Simulation summary

compound, space group, case, theory, remark, result, experiment
GeSi₂N₄, Imma, +0.8% biaxial strain in the (001) plane, PBE+D3, -, computed bandgap energy 1.7 eV, -
CuAlNCl, R3m, -, PBE+D3(BJ), doubtful, mean magnitude of the group velocity on the Fermi surface 2.359 10⁵ m/s, -
Fe2PtPd3Ni2, Pmm2, -, DFT (PBEsol), -, density of states within about 0.2 eV of the Fermi energy 0.857 states/eV per atom; spin polarization near the Fermi level -57.79 %; maximum atom-resolved spin moment 3.122 Bohr magnetons, -
CrZrCN, R3m, "-1.5% biaxial strain in the (0001) plane, other dimensions held", DFT-LDA, not the ground state, net magnetic moment μ 0.5 Bohr magnetons per atom, -
bronze-phase TiO₂, -, "+3.6% uniaxial strain along [010], other dimensions held", GFN1-xTB (tight binding), doubtful, orientationally averaged effective hole mass (harmonic average) 4.145 m₀, "unstrained TiO2 (anatase, I41/amd): hole mass 0.8 m_e"
Zr₃Si₃N₈, Pm, -, revTPSS, -, computed bandgap energy 2.0 eV, -
HfNb₃O₈, Immm, +3.6% biaxial strain in the (010) plane, LAK, -, density of states within about 0.4 eV of the Fermi energy 0.370 states/eV per atom, -
trigonal Se, P3₂21, -, PBE+D3(BJ), doubtful: it relaxed to a cell whose proportions differ from the given one's by over 8%, computed smallest valence-to-conduction band gap at the same k-point 0.479 eV, smallest direct gap 1.95 eV (at an unstated temperature)
L10 NiCu, -, -, DFT (PBE), doubtful: it includes the strain energy of another functional's geometry, heat of formation 0.1 eV/atom, -
EuPd2Sb2, P4/nmm, -, PBE+U, -, net magnetic moment μ 0.0 Bohr magnetons per atom, -
HfZrS2Se2, P-3m1, -, PBE+D3(BJ), -, heat of formation -1.5 eV/atom, -
Mg₂ScTaO₆, Pmm2, -, DFT (PBEsol), doubtful: it includes the strain energy of another functional's geometry, heat of formation -2.7 eV/atom, -